crystal & symmetry & theory & cell volume per atom [Å3/atom] & experiment \\
\hline
In2GaSb3 & #119 & PET-OMat-S+D3(BJ) (machine-learned potential) & 32.9 & - \\
Au2SiP2 & #63 & PET-MAD-S 1.6 (machine-learned potential) & 19.7 & - \\
TaWSe4 & #12 & optB88-vdW & 22.2 & - \\
K4ZnP2 & #166 & r2SCAN & 34.2 & volume = 34.53 Å³/atom (diffraction) \\
GeSc2S4 & I-4m2 & LDA & 19.3 & - \\
CuAl & #166 & EAM (force field) & 13.0 & CuAl (C2/m): volume = 14.03 Å³/atom (diffraction) \\
CsCl-type AuMg & - & EAM (force field) & 19.1 & volume = 17.48 Å³/atom (diffraction) \\
Ta2AsPO10 & #5 & PBEsol & 13.3 & - \\